At the MS2 level, ScSI (Pmmn) shows a lattice parameter a of 3.915 Å, a b-axis length of 5.085 Å and a c lattice constant of 9.517 Å.

At the r²SCAN+D4 level, NaH3Se2O6 (P21/c) shows a lattice parameter a of 5.774 Å, a b-axis length of 4.761 Å, a c lattice constant of 11.550 Å and a beta of 118.50 °.

In experiments on ZrB12 (Fm-3m), a = 7.407 Å (293 K, diffraction). According to vdW-DF3-opt2, ZrB12 (Fm-3m) has a lattice parameter a of 7.384 Å.

Measurements on EuOs4Sb12 (Im-3) find a = 9.325 Å (single crystal, 296 K, single-crystal X-ray diffraction). At the BLYP level, EuOs4Sb12 (Im-3) shows a lattice parameter a of 9.634 Å.

When SrClF (P4/nmm) is measured, a = 4.126 Å (PbFCl type). According to r2SCAN, matlockite-type SrClF (P4/nmm) has a lattice parameter a of 4.124 Å and a c lattice constant of 6.980 Å.

In the lab, ReB2 (P63/mmc) shows a = 2.9, c = 7.476 Å (powder X-ray diffraction). According to HSEsol, hexagonal ReB2 (P63/mmc) has a lattice parameter a of 2.876 Å and a c lattice constant of 7.420 Å.

When CsAuBr3 (I4/mmm) is measured, a = 7.787 Å (tetragonal distorted perovskite, single crystal, 298 K, single-crystal X-ray diffraction). According to vdW-DF-cx, tetragonal CsAuBr3 perovskite (I4/mmm) has a lattice parameter a of 7.663 Å and a c lattice constant of 11.269 Å.

When Ni3Sn4 (C2/m) is measured, a = 12.214, b = 4.06, c = 5.219 Å (diffraction, on the paper's own axes). At the revPBE level, Ni3Sn4 (C2/m) shows a lattice parameter a of 12.383 Å, a b-axis length of 4.127 Å, a c lattice constant of 5.308 Å and a beta of 105.04 °.

Measurements on PbTiO3 (P4mm) find a = 3.903, c = 4.144 Å (tetragonal perovskite, 298 K). At the vdW-DF2 level, tetragonal PbTiO3 (P4mm) (remark: it relaxed far from the starting structure) shows a lattice parameter a of 3.888 Å and a c lattice constant of 4.919 Å.

When Eu3Sb4S9 (Pnma) is measured, a = 16.495, b = 4.031, c = 23.843 Å (diffraction, on the paper's own axes). According to r2SCAN, Eu3Sb4S9 (Pnma) has a lattice parameter a of 16.271 Å, a b-axis length of 4.006 Å and a c lattice constant of 24.175 Å.

As measured, SrSe (Fm-3m) has a = 6.23 Å (cF8). At the r²SCAN+D4 level, rock-salt SrSe (Fm-3m) shows a lattice parameter a of 6.256 Å.

As measured, NbN (Fm-3m) has a = 4.394 Å (NaCl type, 298 K). According to vdW-DF2, delta-NbN has a lattice parameter a of 4.520 Å.

In experiments on Ba4Cu3Ge20 (Pm-3n), a = 10.676 Å (diffraction). According to optB88-vdW, clathrate-I Ba4Cu3Ge20 has a lattice parameter a of 10.781 Å.

In experiments on Cs2Sb (Pnma), a = 15.985, b = 6.319, c = 10.995 Å (diffraction, on the paper's own axes). According to PBE, Cs2Sb (Pnma) (remark: it relaxed far from the starting structure) has a lattice parameter a of 16.647 Å, a b-axis length of 6.542 Å and a c lattice constant of 11.259 Å.

Experiment gives ErPt3 (Pm-3m) a = 4.05 Å (ordered Cu3Au type). According to PBEsol, L12 ErPt3 has a lattice parameter a of 4.038 Å.

According to revPBE+D3, HfAu3 (Pmmn) has a lattice parameter a of 4.780 Å, a b-axis length of 5.972 Å and a c lattice constant of 4.901 Å.

In the lab, Fe3C (Pnma) shows a = 5.085, b = 6.737, c = 4.514 Å (40 K, diffraction, on the paper's own axes). According to PBEsol, cementite (Fe3C) (Pnma) has a lattice parameter a of 4.934 Å, a b-axis length of 6.681 Å and a c lattice constant of 4.369 Å.

Experiment gives CaCO3 (R-3c) a = 4.99, c = 17.062 Å (calcite, powder, precipitated at 80 C, no additive, XRD). According to HSE06, calcite CaCO3 (R-3c) has a lattice parameter a of 5.003 Å and a c lattice constant of 17.159 Å.

Experimentally, AgGaSe2 (I-42d) has a = 5.985, c = 10.9 Å (chalcopyrite, 298 K). At the PBEsol level, chalcopyrite AgGaSe2 shows a lattice parameter a of 5.922 Å and a c lattice constant of 11.101 Å.

Experimentally, NaVSi2O6 (C2/c) has a = 9.634, b = 8.741, c = 5.296 Å (on the paper's own axes). At the HSE06 level, NaVSi2O6 (C2/c) shows a lattice parameter a of 9.669 Å, a b-axis length of 8.724 Å, a c lattice constant of 5.313 Å and a beta of 106.95 °.

Measurements on BeCl2 (Ibam) find a = 5.285, b = 9.807, c = 5.227 Å (diffraction, on the paper's own axes). According to vdW-DF-cx, α-BeCl2 (Ibam) has a lattice parameter a of 5.297 Å, a b-axis length of 10.008 Å and a c lattice constant of 5.230 Å.

Experimentally, TiOCl (Pmmn) has a = 3.789 Å (orthorhombic layered, 293 K, powder x-ray diffraction, on the paper's own axes). At the HSE06+D3 level, TiOCl (Pmmn) shows a lattice parameter a of 3.361 Å, a b-axis length of 3.749 Å and a c lattice constant of 7.845 Å.

Experiment gives LaAu2Ge2 (I4/mmm) a = 4.422, c = 10.45 Å (ThCr2Si2-type tetragonal, 300 K, powder XRD). At the optB86b-vdW level, LaAu2Ge2 (I4/mmm) shows a lattice parameter a of 4.467 Å and a c lattice constant of 10.467 Å.

As measured, MnPtSn (F-43m) has a = 6.263 Å (diffraction). According to rev-vdW-DF2, half-Heusler MnPtSn (F-43m) has a lattice parameter a of 6.174 Å.

In the lab, TbScO3 (Pnma) shows a = 5.729, b = 7.917, c = 5.465 Å (diffraction, on the paper's own axes). According to revPBE, perovskite TbScO3 has a lattice parameter a of 5.782 Å, a b-axis length of 8.065 Å and a c lattice constant of 5.502 Å.

Experiment gives CoCr2O4 (Fd-3m) a = 8.335 Å (cubic spinel, ceramic, powder diffraction). At the optB86b-vdW level, spinel CoCr2O4 shows a lattice parameter a of 8.284 Å.

In experiments on Pd (Fm-3m), a = 3.888 Å (face-centred cubic, 300 K, x-ray diffraction). According to r²SCAN+D3, Pd (Fm-3m) has a lattice parameter a of 3.889 Å.

Experimentally, TbN (Fm-3m) has a = 4.92 Å. According to B3LYP, NaCl-type TbN has a lattice parameter a of 4.969 Å.

In the lab, IrAl (Pm-3m) shows a = 2.983 Å (powder). According to HSE06, B2 IrAl (Pm-3m) has a lattice parameter a of 2.984 Å.

Experiment gives Hf3N4 (I-43d) a = 6.702 Å (powder). According to HSE06, cubic Hf3N4 (I-43d) has a lattice parameter a of 6.697 Å.

Measurements on Li2Se (Fm-3m) find a = 6.001 Å (anti-fluorite, 298 K). According to B3LYP, antifluorite Li2Se has a lattice parameter a of 6.026 Å.

Experiment gives SrZrO3 (Pnma) a = 5.804, b = 8.213, c = 5.808 Å (powder X-ray diffraction, on the paper's own axes). At the r²SCAN+D3 level, orthorhombic SrZrO3 (Pnma) shows a lattice parameter a of 5.823 Å, a b-axis length of 8.185 Å and a c lattice constant of 5.777 Å.